Crystal, Space group, System, Functional, Remark, Result, measured
niobium molybdenum tungsten selenide (NbMo2WSe8), Pmm2, -, rVV10, -, density of states within about 0.4 eV of the Fermi level 0.367 states/eV per atom, -
Bi (bismuth), Im-3m, -, DFT (LDA), -, volume 29.4 Å³ per atom, "Bi (R-3m): volume = 34.99 Å³/atom (4 K, diffraction)"
copper cobalt oxide (CuCoO2), P4/mmm, -, DFT-PBEsol, not the ground state, largest spin moment on one atom 2.231 μB, -
SnPbSeTe, R3m, ε_biax = -1.2% in the (0001) plane, DFT-PBEsol, -, volume 29.4 Å³ per atom, -
In6GaAs7, R3m, -0.5% biaxial strain in the (0001) plane, DFT-PBE, -, "energy relative to the unstrained cell 0.496 meV/atom; mean in-plane stress, positive in tension -0.538 GPa", -
ScIn2AlO6, P-6m2, -, DFT-r2SCAN, -, formation energy -2.64 eV per atom, -
CdPbGeS4, I-4, ε_biax = -1.2% in the (001) plane, PET-OMat-S (machine-learned potential), -, volume 29.6 Å³ per atom, -
trigonal tellurium, -, ε_biax = -0.75% in the (11-20) plane, PBE+D3(BJ), -, volume 31.6 Å³ per atom, unstrained Te (P3221): volume = 33.77 Å³/atom (diffraction)
cubic double perovskite barium yttrium tantalate, -, -, GW (G0W0@PBE), -, calculated band gap 4.80 eV, "band gap = 4.6 eV (powder, diffuse reflectance)"
Ca2NH (calcium nitride hydride), P-3m1, applied [11-20]–[1-100] shear of +3%, HSE06@PBE, -, calculated smallest direct gap 2.765 eV, -
GeGa2Te4, R-3m, under 1.5 GPa, rev-vdW-DF2, -, density of states within about 0.2 eV of the Fermi level 0.553 states/eV per atom, -
CdPbSe2, R-3m, -, DFT-PBEsol, -, bulk modulus 62 GPa, -
rock-salt sodium bromide, Fm-3m, -, GW (G0W0@PBE), -, calculated band gap 6.77 eV, "band gap = 7.5 eV (NaCl structure, approximate value)"
InB7N4P4, Pmm2, -, PET-MAD-S 1.6+D3(BJ) (machine-learned potential), -, volume 12.8 Å³ per atom, -
gallium oxide (Ga3O4), Fd-3m, -, MACE-MPA-0 (machine-learned potential), -, volume 11.3 Å³ per atom, -
zinc-blende mercuric selenide, -, ε_biax = -1.2% in the (111) plane, DFT-PBEsol, without LO-TO splitting, highest zone-center phonon 132 cm⁻¹, "unstrained HgSe (F-43m): highest zone-centre phonon = 133 cm⁻¹ (90 K, Raman scattering)"